First-principles data

- rhombohedral KBe₂BO₃F₂ (space group #167), +1.2% uniaxial strain parallel to [0001]: PET-OMat-S (machine-learned potential) volume per atom 12.6 Å3/atom; vs experimental value: unstrained KBe2BO3F2 (R-3c): volume = 11.77 Å³/atom (298 K, diffraction)
- Ni3PdSi4 (space group Pm): MACE-MPA-0 (machine-learned potential) volume per atom 12.8 Å3/atom
- rhombohedral VNbCSi (space group #160): PET-OMat-S (machine-learned potential) volume per atom 13.0 Å3/atom
- monoclinic TiMnPb₂Si₂ (space group #12): PBEsol volume per atom 19.1 Å3/atom
- rhombohedral Co₃NiSi₈ (space group #166), (0001) biaxial strain, ε = +1%: PBE volume per atom 13.1 Å3/atom
- SiO2 (space group C2221), +2% uniaxial strain along [001]: PET-OMAD-S (machine-learned potential) volume per atom 15.7 Å3/atom; vs experimental value: unstrained SiO2 (C2221): volume = 15.08 Å³/atom (diffraction)
- orthorhombic WCrO₆ (space group #35): PBE volume per atom 13.6 Å3/atom
- tetragonal AgIn₂ (space group #139), at p = 1 GPa: LDA volume per atom 20.7 Å3/atom; vs experimental value: AgIn2 (I4/mcm) at ambient pressure: volume = 22.17 Å³/atom (diffraction)
- monoclinic ordered Co₂Hf₀.₅Zr₀.₅Si₂ (space group #12), (001) biaxial strain, ε = -0.8%: PBE volume per atom 13.4 Å3/atom
- tetragonal SnBi₂Te₄ (space group #119), at p = 4 GPa: PBE volume per atom 32.9 Å3/atom
- CeAlGe (space group I41md): SevenNet-l3i5 (machine-learned potential) volume per atom 22.3 Å3/atom
- tetragonal ordered InP₀.₂₅As₀.₂₅Sb₀.₅ (space group #82), (001) biaxial strain, ε = -1.5%: LDA volume per atom 29.3 Å3/atom
- rhombohedral LiPtF₆ (space group #148): PBE volume per atom 13.2 Å3/atom
- tetragonal Th₂Pd (space group #140): r2SCAN+rVV10 volume per atom 26.2 Å3/atom; vs experimental value: volume = 26.55 Å³/atom (diffraction)
- K4HF3 (space group P4/mmm): PBEsol volume per atom 19.3 Å3/atom
- orthorhombic NiVAs₂ (space group #31): PBEsol volume per atom 14.3 Å3/atom
- polar orthorhombic ZrO₂, (100) biaxial strain, ε = +2%: rigid-ion Morse (force field) volume per atom 11.7 Å3/atom; vs experimental value: unstrained ZrO2 (Pca21): volume = 11.28 Å³/atom (diffraction)
- trigonal ordered BaZr₀.₅Ti₀.₅S₃ (space group #164): rev-vdW-DF2 volume per atom 24.3 Å3/atom
- trigonal ordered Mg₀.₂₅Zn₀.₇₅S₀.₅Se₀.₅ (space group #156): rSCAN volume per atom 21.9 Å3/atom
- monoclinic InGaAlP₃ (space group #8), (100) biaxial strain, ε = -1.6%: r2SCAN volume per atom 21.5 Å3/atom
- trigonal GaAl₂NAs₂ (space group #156): PET-MAD-S 1.6 (machine-learned potential) volume per atom 18.4 Å3/atom
- cubic Fe (space group #225), (001) biaxial strain, ε = -0.8%: EAM (force field) volume per atom 11.7 Å3/atom; vs experimental value: unstrained Fe (Im-3m): volume = 11.70 Å³/atom (8 K, diffraction)
- κ-Hf₉W₄S, (0001) biaxial strain, ε = +1%: MACE-MPA-0 (machine-learned potential) volume per atom 20.1 Å3/atom
- Ni8As6BiSb (space group Fmm2), -3% uniaxial strain along [001]: SevenNet-l3i5 (machine-learned potential) volume per atom 15.5 Å3/atom
- simple cubic Sn, at p = 0.5 GPa: WC volume per atom 27.7 Å3/atom; vs experimental value: Sn (I41/amd) at ambient pressure: volume = 27.06 Å³/atom (298 K, diffraction)
- monoclinic RuNiGe₂ (space group #4), (010) biaxial strain, ε = -1.5%: SevenNet-0 (machine-learned potential) volume per atom 13.9 Å3/atom
- YLaSiGeO7 (space group P1), +3.6% biaxial strain in the (010) plane: PBEsol volume per atom 14.6 Å3/atom
- trigonal ZrNbS₃Te (space group #156): PBE+D3(BJ) volume per atom 21.2 Å3/atom
- orthorhombic NiAuSi₂ (space group #31): PBE volume per atom 15.1 Å3/atom
- rock-salt ZrN (space group Fm-3m), +0.75% uniaxial strain along [001]: AM05 volume per atom 11.9 Å3/atom; vs experimental value: unstrained ZrN (Fm-3m): volume = 11.99 Å³/atom (diffraction)
- Sn2Si4C5Ge (space group P3m1), +1.2% biaxial strain in the (10-10) plane: PBEsol volume per atom 13.9 Å3/atom
- NaSnVO4 (space group Pmc21): PBE+U volume per atom 12.2 Å3/atom